CsLiTe (P4/nmm) was studied in LDA (remark: without LO-TO splitting), where its highest Γ-point phonon frequency equals 320 cm⁻¹.
half-Heusler TaIrGe (-2% (110) biaxial strain) was studied in SCAN+rVV10, where its strain energy Es equals 17.89 meV/atom and its direction-averaged in-plane stress σip (positive for tension) equals -8.780 GPa.
Within MACE-MPA-0 (machine-learned potential), VAu₄ (I4/mmm) (+3% biaxial strain parallel to (001), zero out-of-plane strain) is found to have a strain energy Es of 22.38 meV/atom and a direction-averaged in-plane stress σip (positive for tension) of 6.261 GPa.
Cs₂PbBr₄ (C2/m) (+1% (010) biaxial strain) was studied in DD-RSH-CAM, where its calculated bandgap equals 5.04 eV.
Within SevenNet-l3i5 (machine-learned potential), Mn₂As₅P₃ (P1) (remark: doubtful) is found to have a formation energy referenced to the P-1 phases of MnP₄ and MnAs₄ of 40.94 meV/atom.
Ta₂NbB₄ (Immm) (at the lattice parameters of Ta₂VB₄) was studied in HISS, where its calculated bandgap equals 0.00 eV.
Cu₂HgSnSe₂Te₂ (Fmm2) was studied in PBEsol, where its DOS near EF (about ±0.2 eV) equals 0.107 states/eV per atom.
HgZn₄Se₃Te₂ (Imm2) was studied in r2SCAN, where its mean atomic volume equals 26.2 Å³ per atom.
AuCu₄In (F-43m) was studied in HSE06, where its B0 equals 111 GPa.
BaSrCa₂Sb₂O (I4mm) (-2.4% (001) biaxial strain) was studied in PBEsol (remark: without LO-TO splitting), where its highest Γ-point phonon frequency equals 306 cm⁻¹.
CaAl₂S₄ (I422) was studied in PBEsol, where its stiffness matrix element C33 equals 147.0 GPa, its stiffness matrix element C44 equals 26.47 GPa, its VRH Poisson's ratio equals 0.254, its longitudinal acoustic velocity (polycrystalline average) equals 5.613 km/s, its transverse sound velocity vt of the polycrystalline aggregate equals 3.224 km/s and its Debye characteristic temperature from elastic data equals 385.3 K.
Within HISS, AuGaTe₂ (P1) (remark: doubtful: it relaxed to a cell whose proportions differ from the given one's by over 8%) is found to have a mean atomic volume of 31.1 Å³ per atom.
Within SevenNet-l3i5+D3(BJ) (machine-learned potential), BeZnGe₂As₄ (I-4) (under uniaxial strain of -1% in the [110] direction) is found to have a strain energy Es of 0.482 meV/atom and a uniaxial stress (tension positive) of -0.740 GPa.
Within vdW-DF2, LaY₃ (P-6m2) is found to have a DOS near EF (about ±0.2 eV) of 2.046 states/eV per atom and a mean magnitude of the group velocity on the Fermi surface of 2.010 10⁵ m/s.
Within EAM (force field), ZrPd₆Pt₂ (Immm) is found to have a B0 of 199 GPa.
VMn₂Si (Fm-3m) (at 7.5 gigapascals) was studied in r²SCAN+rVV10, where its mean atomic volume equals 10.7 Å³ per atom.
Within PBEsol, CaCuNiP2 (I-4m2) (remark: without LO-TO splitting) is found to have a highest Γ-point phonon frequency of 408 cm⁻¹.
Within r2SCAN, AlB₄N₄P (R3m) is found to have an E_f of -0.74 eV per atom.
Within LDA, ZnCd₂Al₃Bi₃S₃ (Cm) (remark: doubtful: it includes the strain energy of another functional's geometry) is found to have an E_f of -0.30 eV per atom.
LaZn4 (I4/mmm) was studied in PET-OMat-S (machine-learned potential), where its E_f equals -0.30 eV per atom. Measurements on LaZn4 (Cmcm) find a formation enthalpy of -162 kJ/mol (give or take 0.031, at 298 K, by solution calorimetry in tin).
Within PBEsol, RbNa2BN2 (I4/mmm) (on the lattice of KNa2BN2) is found to have a calculated bandgap of 2.28 eV.
Within rVV10, W3MoS2Se6 (P3m1) is found to have a frequency of the lowest Γ-point optical mode (negative values denote imaginary frequencies) of 15.47 cm⁻¹.
LaTaNbIr₂ (I-4m2) was studied in HSE06, where its mean atomic volume equals 21.1 Å³ per atom.
Hf2N2S (P-3m1) (at 8 GPa) was studied in PBEsol on HSE06 bands + SOC, where its direction-averaged μe at 300 K equals 185.4 cm² V⁻¹ s⁻¹, its electron mobility (⊥ c, 300 K) equals 217.9 cm² V⁻¹ s⁻¹, its electron mobility parallel to c at 300 K equals 120.3 cm² V⁻¹ s⁻¹, its μp at 300 K (isotropic average) equals 210.3 cm² V⁻¹ s⁻¹, its hole mobility perpendicular to the c axis at 300 K equals 187.4 cm² V⁻¹ s⁻¹ and its hole mobility along the c axis at 300 K equals 256.2 cm² V⁻¹ s⁻¹.